Calculated properties

formula, symmetry, system, experiment, method, remark, result
CaMg6Y, P4/mmm, -, -, r2SCAN, -, electrical resistivity at 300 K 16.1 μΩ·cm
LaInF6, Fm-3m, "+2% biaxial strain in the (001) plane, other dimensions held", -, PBEsol, -, lowest q = 0 optical phonon frequency ν_opt (minus sign if imaginary) 59.37 cm⁻¹; average electronic part of the relative permittivity 2.070; zero-frequency electronic refractive index (directional average) 1.439; birefringence (ne − no) -0.001
Ti4O, Pm-3m, -, -, HSE06, -, average volume per atom 14.1 A^3/atom
Ti2AgAl8, P4/mmm, -, -, PBEsol, -, calculated Eg 0.00 eV
ordered Cd0.25Mg0.75Te, R3m, -, -, r2SCAN, -, εs 8.0
Zr5Zn, P4/mmm, -, -, PET-MAD-S 1.6 (machine-learned potential), -, average volume per atom 21.9 A^3/atom
AgC2N3, Pnma, +1% biaxial strain in the (001) plane, unstrained AgC2N3 (Pnma): volume 14.53 Å³/atom (diffraction), r2SCAN, -, average volume per atom 14.8 A^3/atom
Sn2P2Te5, P-3m1, -, -, rVV10, without LO-TO splitting, highest-frequency Γ mode without LO–TO splitting 223 cm⁻¹
HfZr2Ru3, P4/mmm, "-4.5% uniaxial strain along [001], other dimensions held", -, HSE06, -, N(E) within ~0.2 eV of EF 0.203 states/eV per atom; total energy per atom referenced to zero strain 47.50 meV per atom; longitudinal stress in uniaxial tension (+) or compression (−) -20.67 GPa
Sc2TiRu3Si3, Amm2, -, -, PET-MAD-S 1.6 (machine-learned potential), without LO-TO splitting, highest-frequency Γ mode without LO–TO splitting 399 cm⁻¹
Ta2NbRu, Fm-3m, -, -, HSE06, doubtful: it includes the strain energy of another functional's geometry, formation energy per atom -0.36 eV atom⁻¹
MoAs2, C2/m, -, -, r2SCAN, -, minimum first-shell distance around Mo 2.579 Å; longest center-to-vertex distance in the Mo coordination polyhedron 3.327 Å
CdBe4SSe4, I-4m2, -, -, LDA, -, calculated smallest valence-to-conduction band gap at the same k-point 2.154 eV
Sn6SiS2O6, R3m, -, -, r2SCAN+rVV10, -, CBM effective mass 0.49 m_0
BaCa2Al, P4/mmm, -, -, HSE06, -, N(E) within ~0.2 eV of EF 0.931 states/eV per atom; avg. Fermi velocity vF 3.466 10⁵ m/s; VRH shear modulus G 12.57 GPa; isotropic Young's modulus in the Voigt–Reuss–Hill (VRH) scheme 30.50 GPa; elastic tensor component C11 36.13 GPa; elastic tensor component C12 1.55 GPa
Al3PAs2, P6_3mc, "-3% uniaxial strain along [1-100], other dimensions held", -, r2SCAN, -, total energy per atom referenced to zero strain 9.533 meV per atom; longitudinal stress in uniaxial tension (+) or compression (−) -4.671 GPa
In2SnSe5, P1, -, -, PET-MAD-S 1.6 (machine-learned potential), without LO-TO splitting, highest-frequency Γ mode without LO–TO splitting 251 cm⁻¹
Sb2Te5, Fdd2, -, -, PBEsol, doubtful, average electronic part of the relative permittivity 16.03; zero-frequency electronic refractive index (directional average) 4.003
FeCd2Ag, P4/mmm, "+3% biaxial strain in the (001) plane, other dimensions held", -, PBEsol, without LO-TO splitting, highest-frequency Γ mode without LO–TO splitting 180 cm⁻¹
TaTi2Ru, P4/mmm, -, -, HSE06, -, N(E) within ~0.2 eV of EF 0.733 states/eV per atom; avg. Fermi velocity vF 4.291 10⁵ m/s
CsRb3H4Se4, P1, -1% uniaxial strain along [100], -, r2SCAN, -, total energy per atom referenced to zero strain 0.285 meV per atom; longitudinal stress in uniaxial tension (+) or compression (−) -0.303 GPa
CoPb2, I4/mcm, -, -, SCAN+rVV10, -, N(E) within ~0.4 eV of EF 0.805 states/eV per atom
Hg2Ge2Sb3As, C2, -, -, PET-OMat-S (machine-learned potential), -, formation energy per atom 0.09 eV atom⁻¹
V4MoAl, P4/mmm, -, -, vdW-DF3-opt1, -, average volume per atom 13.7 A^3/atom